formula & space group & system & functional & remark & result & lab value \\
\hline
Ag2PdP2O7 & C2/c & +1% biaxial strain in the (010) plane & PBE & - & longest distance from O to its first shell of neighbours 1.626 Å; strain normal to the (010) plane -1.579 % & - \\
Ag5CuSn2 & Immm & +2.4% biaxial strain in the (010) plane, other dimensions held & PBE & - & mean distance to the nearest neighbour 2.861 Å; shortest distance from Sn to its first shell of neighbours 3.066 Å; longest distance from Sn to its first shell of neighbours 3.699 Å & - \\
cerium boride CeB6 & Pm-3m, cubic & +1% uniaxial strain along [111] & PBEsol+D3(BJ) & - & largest spin moment on one atom 0.528 μB; energy relative to the unstrained cell 0.561 meV/atom; uniaxial stress, positive in tension 1.886 GPa & unstrained CeB6 (CaB6 type, Pm-3m): ordered moment = 0.7 μB (for Ce, 1.3 K) \\
C15 CaAl2 & Fd-3m, cubic & - & PBE & - & volume 21 Å³ per atom & volume = 21.49 Å³/atom (diffraction) \\
scandium indium aluminum nitride Sc2In2Al3N7 & Cm, monoclinic & -2.25% biaxial strain in the (001) plane & PBEsol & doubtful & longest distance from In to its first shell of neighbours 2.351 Å & - \\
TiSi3O8 & C2/m & - & r²SCAN & - & energy of formation -3.0 eV per atom & - \\
Fe2PtNi intermetallic & Pmmm, orthorhombic & - & LDA (VWN) & - & net moment 1.6 μB per atom & - \\
indium aluminum antimonide InAl2Sb3 & P3m1, trigonal & - & PBE & - & volume 32 Å³ per atom & - \\
titanium iridium oxide TiIrO4 & I-4m2, tetragonal & +2% uniaxial strain along [110] & LDA & - & density of states within about 0.2 eV of the Fermi level 0.639 states/eV per atom & - \\
ScAg4 & I4/m & - & LDA & - & density of states at the Fermi level 0.342 states/eV per atom & - \\
BiPFe2O6 & R3m, rhombohedral & spins ferromagnetic & PBE+U & - & largest spin moment on one atom 4.237 μB & - \\
RuIr5 intermetallic & C2/m, monoclinic & -2.4% uniaxial strain along [001] & optB88-vdW & - & density of states within about 0.2 eV of the Fermi level 0.851 states/eV per atom & - \\
Hf2TiSiO8 & I-4m2, tetragonal & - & PBEsol & - & volume 11 Å³ per atom & - \\
Mn6Ga2CN & P4/mmm, tetragonal & -1.5% uniaxial strain along [001] & rSCAN & - & density of states within about 0.2 eV of the Fermi level 0.566 states/eV per atom; spin polarisation near the Fermi level -37.90 %; largest spin moment on one atom 3.009 μB & - \\
LiAu2 intermetallic & P-3m1, trigonal & - & optB88-vdW & - & bulk modulus 95 GPa & - \\
AgSbCrO4 & Imma, orthorhombic & - & PBE+U & - & lattice constant a 6.065 Å; lattice constant b 6.279 Å; lattice constant c 10.22 Å & - \\